Simulation summary

When SnMoS2Se2 [P3m1] (-1.6% equibiaxial strain in (0001)) is calculated with WC, the DOS within ~0.2 eV of E_F is 0.291 states/eV per atom.

When RbCuVN2 [P-4m2] is calculated with DFT-PBEsol, the DOS within ~0.2 eV of E_F is 0.395 states/eV per atom, the spin polarization around the Fermi energy is 52.30 % and the largest on-site spin moment is 0.855 μ_B.

When ScN [P63/mmc] (started as P63/mmc) is calculated with DFT-PBEsol, the DOS within ~0.2 eV of E_F is 0.091 states/eV per atom and the energy difference ΔE vs. the rock salt (B1) structure is 253.9 meV/atom.

When TaNbSi2 [R-3m] is calculated with DFT-PBEsol, the DOS within ~0.2 eV of E_F is 0.635 states/eV per atom.

When a nanosheet of CoTe is calculated with DFT-PBEsol (remark: doubtful), the DOS within ~0.2 eV of E_F is 1.178 states/eV per atom.

We ran DFT-PBEsol on LaVZn2 [P4/mmm] (remark: not the ground state; doubtful) and found that its DOS within ~0.2 eV of E_F is 0.994 states/eV per atom.

We ran DFT-PBE on GaSb [R-3m] and found that its DOS within ~0.2 eV of E_F is 0.541 states/eV per atom and its avg. Fermi velocity v_F is 12.07 10⁵ m/s.

When HfRu3 [Pm-3m] is calculated with DFT-PBE, the DOS within ~0.2 eV of E_F is 1.194 states/eV per atom, the avg. Fermi velocity v_F is 4.284 10⁵ m/s and the largest on-site spin moment is 0.000 μ_B.

When Sb2CoNiO6 [P4mm] is calculated with DFT-PBEsol, the DOS within ~0.2 eV of E_F is 0.491 states/eV per atom, the spin polarization around the Fermi energy is -14.34 % and the largest on-site spin moment is 0.666 μ_B.

We ran DFT-PBE on TaNbMo2P4 [P3m1] (+1.8% shear deformation between [1-100] and [0001]) and found that its DOS within ~0.2 eV of E_F is 0.457 states/eV per atom, its E_strained − E_unstrained is 2.770 meV/atom and its shear stress τ is 3.233 GPa.

When rock-salt TiC is calculated with DFT-r2SCAN, the DOS within ~0.2 eV of E_F is 0.126 states/eV per atom.

When ZrTi2N3 [I4/mmm] (+1% equibiaxial strain in (001)) is calculated with DFT-PBEsol, the DOS within ~0.2 eV of E_F is 0.388 states/eV per atom, the E_strained − E_unstrained is 4.128 meV/atom and the mean in-plane normal stress in the tension-positive convention is 6.307 GPa.

When RhCo3Pt [R3m] (+1.6% equibiaxial strain in (0001)) is calculated with DFT (LDA), the DOS within ~0.2 eV of E_F is 1.391 states/eV per atom, the spin polarization around the Fermi energy is -26.90 % and the largest on-site spin moment is 1.697 μ_B.

When AlBNSb [Cm] (uniaxially strained by -0.75% along [010]) is calculated with vdW-DF-cx, the DOS within ~0.2 eV of E_F is 0.306 states/eV per atom.

When W2GeSi3 [Cm] (-3.6% equibiaxial strain in (001)) is calculated with DFT-PBE, the DOS within ~0.2 eV of E_F is 0.142 states/eV per atom, the E_strained − E_unstrained is 60.57 meV/atom and the mean in-plane normal stress in the tension-positive convention is -20.01 GPa.

We ran DFT (LDA) on SnWSeTe3 [P3m1] and found that its DOS within ~0.2 eV of E_F is 0.373 states/eV per atom.

When B2 RuAl [Pm-3m] (on the lattice of RuGa) is calculated with DFT-PBE, the DOS within ~0.2 eV of E_F is 0.843 states/eV per atom, the avg. Fermi velocity v_F is 5.292 10⁵ m/s, the modulus of rigidity (Hill average) is 98.26 GPa, the E_Hill is 250.0 GPa, the elastic stiffness coefficient c11 is 286.2 GPa and the elastic stiffness coefficient c12 is 131.4 GPa. Experiment gives unstrained RuAl (Pm-3m) a shear modulus of 106 GPa (polycrystal, experimental column of Table 8) and a Young's modulus of 267 GPa.

When LaMnO3 [Pm-3m] is calculated with RPBE, the DOS within ~0.2 eV of E_F is 0.232 states/eV per atom, the spin polarization around the Fermi energy is -20.95 % and the largest on-site spin moment is 3.353 μ_B. Experiment gives LaMnO3 (Pnma) an ordered moment of 3.7 μB (for Mn).

When A15 V3Au [Pm-3n] is calculated with TPSS, the DOS within ~0.2 eV of E_F is 1.732 states/eV per atom.

We ran DFT-PBE on VPtTe4 [P2/m] (P = 2 GPa) and found that its DOS within ~0.2 eV of E_F is 0.581 states/eV per atom, its spin polarization around the Fermi energy is 47.25 % and its largest on-site spin moment is 1.859 μ_B.

When SnGe2C [P3m1] is calculated with DFT (LDA), the DOS within ~0.2 eV of E_F is 0.448 states/eV per atom and the avg. Fermi velocity v_F is 6.019 10⁵ m/s.

When VHI [P63/mmc] is calculated with DFT-PBE, the DOS within ~0.2 eV of E_F is 1.243 states/eV per atom, the spin polarization around the Fermi energy is 100 % and the largest on-site spin moment is 2.466 μ_B.

When NbVGa6 [C2/m] is calculated with DFT (LDA), the DOS within ~0.2 eV of E_F is 0.221 states/eV per atom.

We ran DFT-PBEsol on TaTi2N3 [Cm] and found that its DOS within ~0.2 eV of E_F is 0.711 states/eV per atom.